DFT results

DFT-r2SCAN predicts that orthorhombic IrO8Ti2W [Cmm2, orthorhombic] (uniaxial strain ε = +0.75% along [001]) has a volume of 10.9 Å³/atom. r²SCAN+D3(BJ)-ATM gives monoclinic Al5IrNb2 [C2/m, monoclinic] a volume of 15.7 Å³/atom. DFT (LDA) predicts that hexagonal OSb3Se3 [P6_3/m, hexagonal] has a volume of 25.7 Å³/atom. r²SCAN+D3(BJ) predicts that 3R-MoSe2 [R3m, rhombohedral] (uniaxial strain ε = +1% along [0001]) has a volume of 20.6 Å³/atom. r²SCAN+D3(BJ)+SOC gives tetragonal Al4Ge2La2Rh [I4/mmm, tetragonal] a volume of 20.5 Å³/atom. PET-OMat-S (machine-learned potential) gives monoclinic AgNaPbSe2 [P2/c, monoclinic] a volume of 28.6 Å³/atom. rev-vdW-DF2 predicts that monoclinic I6NaTa [C2/m, monoclinic] ((010)-plane biaxial strain: +2%) has a volume of 39.7 Å³/atom. DFT-r2SCAN gives rhombohedral Cd5Hg2Te7 [R3m, rhombohedral] ((0001)-plane biaxial strain: +3%) a volume of 36.6 Å³/atom. PET-OMat-S (machine-learned potential) gives orthorhombic CSiSn3 [Ima2, orthorhombic] (under 1 GPa) a volume of 20.8 Å³/atom. MACE-MPA-0 (machine-learned potential) gives Mg3Zn3P4 [P-43m] a volume of 19.9 Å³/atom. r²SCAN+rVV10 gives monoclinic Ba4NiPt [C2/m, monoclinic] a volume of 43.3 Å³/atom. SevenNet-l3i5 (machine-learned potential) gives hexagonal As2NiTa6 [P-62m, hexagonal] a volume of 16.7 Å³/atom. r²SCAN+D3(BJ) gives monoclinic C10H4Br2N4S4 [P2_1/c, monoclinic] (under 2 GPa) a volume of 13.4 Å³/atom. When C10H4Br2N4S4 (P21/c) at ambient pressure is measured, the volume is 15.41 Å³/atom (296 K, diffraction). DFT-PBEsol gives trigonal Cl6GaInMn [P312, trigonal] (collinear AFM, moments changing sign from one (10-10) plane to the next) a volume of 26.5 Å³/atom. DFT-PBEsol predicts that ilmenite-type O3SiZn ((10-10)-plane biaxial strain: +1%) has a volume of 9.2 Å³/atom. When unstrained O3SiZn (C2/c) is measured, the volume is 11.05 Å³/atom (diffraction). PET-MAD-S 1.6 (machine-learned potential) predicts that rhombohedral Cd2Hg2KSb3 [R-3m, rhombohedral] has a volume of 32.2 Å³/atom. rev-vdW-DF2 gives rock-salt ZnO [Fm-3m] a volume of 10.0 Å³/atom. In experiments on ZnO (P63mc), the volume is 11.90 Å³/atom (293 K, diffraction). PET-OMat-S (machine-learned potential) gives monoclinic C4HfTaW2 [C2/m, monoclinic] ((001)-plane biaxial strain: -0.8%) a volume of 11.0 Å³/atom. PET-MAD-S 1.6+D3(BJ) (machine-learned potential) predicts that monoclinic Mo2O8Zr [C2/m, monoclinic] has a volume of 14.6 Å³/atom. Experimentally, Mo2O8Zr (C2/c) has a volume of 13.00 Å³/atom (diffraction). r²SCAN+rVV10 predicts that Y2Zn2Pb [P4/mbm] has a volume of 22.9 Å³/atom. DFT-HSE06 predicts that monoclinic AcLaSeTe3Tl2 [C2/m, monoclinic] ((001)-plane biaxial strain: -1%) has a volume of 37.8 Å³/atom. DFT-r2SCAN predicts that HfFePd6 [P4/mmm] (remark: not the ground state) has a volume of 15.1 Å³/atom. r²SCAN+D3(BJ) gives monoclinic C12H8AuN5O3 [C2, monoclinic] ((001)-plane biaxial strain: -1.5%) a volume of 11.1 Å³/atom. DFT-PBEsol gives tetragonal AsCaHMn [P4/nmm, tetragonal] (under 5 GPa) a volume of 13.7 Å³/atom.